Simulation summary

According to MACE-MPA-0 (machine-learned potential), LaZrTaO6 (P-31c) has a bulk modulus of 134 GPa. According to r2SCAN, hexagonal GeHfPt (P6₃mc) has a N(E) within ~0.2 eV of E_F of 0.234 states/eV per atom and an energy relative to the F4̄3m phase of 120.5 meV atom⁻¹. At the LDA level, K2CaCd2Te4 (C2/m) shows a formation energy per atom of -1.0 eV atom⁻¹. According to PBEsol, monoclinic Ag₂CdGeS₃Se (Cm) has a volume per atom of 23 Å^3/atom. According to r2SCAN, orthorhombic Co₂Ta₃W (Fmm2) (-1.5% (001) biaxial strain) has a d_max from W to its first coordination shell of 3.241 Å and a (001) out-of-plane strain of 1.643 %. According to LDA, LuScTe2BrCl (Pmm2) (+1.5% biaxial strain in the (001) plane) has a calculated minimum direct band gap of 0.813 eV. At the r2SCAN level, tetragonal AgAl₂Au (P4/mmm) shows a bulk resistivity × MFP, c direction of 19.11 10⁻¹⁶ Ω m². At the PBEsol level, wurtzite ZnTe (P63mc) (+5.4% shear strain between [1-100] and [11-20]) shows a calculated band gap of 1.1 eV. Experimentally, ZnTe (P63mc) has a band gap of 2.3 eV (nanostructure, micro-photoluminescence of single nanowires at room temperature).